Calculated properties

LaLuO3 (P3m1), +2% uniaxial strain along [0001] by DFT-LDA => theoretical lowest direct band-gap energy E_dir 4.330 eV [expt.: LaLuO3 (Pnma): optical gap 5.6 eV (at an unstated temperature, on a single crystal)]
aluminum nitride by HSE06 hybrid DFT => theoretical lowest direct band-gap energy E_dir 5.557 eV [expt.: band gap 6.0 eV (wurtzite, 300 K)]
PbHg2ZnTe4 (Pmm2), (001)-plane biaxial strain: -0.5% by HSE06 hybrid DFT => theoretical lowest direct band-gap energy E_dir 1.267 eV
ScGaAl2N4 (P3m1) by GW (G0W0 from PBE) => theoretical lowest direct band-gap energy E_dir 4.366 eV
Ge3S2Te (P-3m1) by HSE03 => theoretical lowest direct band-gap energy E_dir 0.402 eV
ruthenium monosilicide (P213), cell parameters taken from NiSi by WC => theoretical lowest direct band-gap energy E_dir 0.292 eV [expt.: unstrained RuSi (P213): band gap 0.31 eV (activated resistivity)]
ZrPtS2Se2, 2D sheet, εyy = +3%, other strain components zero, y in-plane and ⊥ shortest lattice vector by GFN1-xTB (tight binding) => theoretical lowest direct band-gap energy E_dir 0.782 eV
B12PbSn (P4/mmm), at 6 GPa by DFT (PBEsol) => theoretical lowest direct band-gap energy E_dir 0.807 eV